{"compound": "Ga5Al3Se5S3", "space_group": "P3m1", "system": "at 4.5 GPa", "method": "HSE12", "computed minimum direct band gap [eV]": 2.770}
{"compound": "PbCl2-type cadmium fluoride", "system": "under biaxial strain of +3% in the (010) plane", "method": "DD-r²SCANH", "computed minimum direct band gap [eV]": 6.915, "experiment": "unstrained CdF2 (Fm-3m): smallest direct gap = 8.4 eV"}
{"compound": "AsSeCl", "space_group": "No. 11", "method": "DFT (LDA)", "computed minimum direct band gap [eV]": 1.124}
{"compound": "Sc2S2Te", "space_group": "No. 71", "system": "under biaxial strain of -1.5% in the (001) plane", "method": "hybrid DFT (HSE06)", "computed minimum direct band gap [eV]": 2.152, "hole eff. mass (directional harmonic avg.) [mₑ]": 0.278, "total energy per atom referenced to zero strain [meV/atom]": 5.125, "avg. in-plane stress (+ = tension) [GPa]": -2.156}
{"compound": "Ag2CdSiSTe3", "space_group": "No. 8", "method": "hybrid DFT (HSE06)", "computed minimum direct band gap [eV]": 1.208}
{"compound": "La2Sn2O7 (lanthanum stannate)", "space_group": "No. 227", "system": "shear strain of +0.75% between the [001] and [110] directions", "method": "PBE0", "computed minimum direct band gap [eV]": 5.194, "experiment": "unstrained La2Sn2O7 (pyrochlore, Fd-3m): band gap = 4.5 eV"}
{"compound": "Ca2SnI6", "space_group": "No. 166", "method": "rev-vdW-DF2", "computed minimum direct band gap [eV]": 2.152}
{"compound": "C8H4Cr2O8P2", "space_group": "Cmce", "method": "r²SCAN+rVV10", "computed minimum direct band gap [eV]": 2.230}
{"compound": "C3H7NO2", "space_group": "No. 2", "system": "under an applied pressure of 1 GPa", "method": "LC-ωPBE", "computed minimum direct band gap [eV]": 13.45}
{"compound": "wurtzite ZnO", "space_group": "P63mc", "system": "+2.4% biaxial strain in the (10-10) plane", "method": "hybrid DFT (HSE06)", "computed minimum direct band gap [eV]": 2.329, "hole eff. mass (directional harmonic avg.) [mₑ]": 0.747, "total energy per atom referenced to zero strain [meV/atom]": 8.316, "avg. in-plane stress (+ = tension) [GPa]": 4.786, "experiment": "unstrained ZnO (P63mc): band gap = 3.2 eV (300 K); unstrained ZnO (wurtzite, P63mc): hole mass = 0.59 m_e (single value)"}
{"compound": "K3AuSn4", "space_group": "No. 59", "method": "mBJ", "computed minimum direct band gap [eV]": 0.988}
{"compound": "γ-indium monoselenide", "space_group": "No. 160", "system": "-2% uniaxial deformation along [1-100]", "method": "rev-vdW-DF2", "computed minimum direct band gap [eV]": 0.265, "experiment": "unstrained InSe (rhombohedral, R3m): smallest direct gap = 1.35 eV"}
{"compound": "Y2O3 (yttrium oxide)", "space_group": "No. 206", "system": "lattice parameters set to La2O3 values", "method": "hybrid DFT (HSE06)", "computed minimum direct band gap [eV]": 4.887, "experiment": "unstrained Y2O3 (bixbyite, Ia-3): band gap = 5.5 eV"}
{"compound": "CaGe2O5", "space_group": "No. 2", "system": "under biaxial strain of +3% in the (010) plane", "method": "LC-ωPBE", "computed minimum direct band gap [eV]": 9.790}
{"compound": "C5H4F2OS2", "space_group": "C2/c", "system": "+0.5% biaxial strain in the (100) plane", "method": "DFT (LDA)", "computed minimum direct band gap [eV]": 3.297}
{"compound": "C4H5BrN2O", "space_group": "No. 2", "system": "under an applied pressure of 3 GPa", "method": "HSE12+SOC", "computed minimum direct band gap [eV]": 5.014, "hole eff. mass (directional harmonic avg.) [mₑ]": 2.266}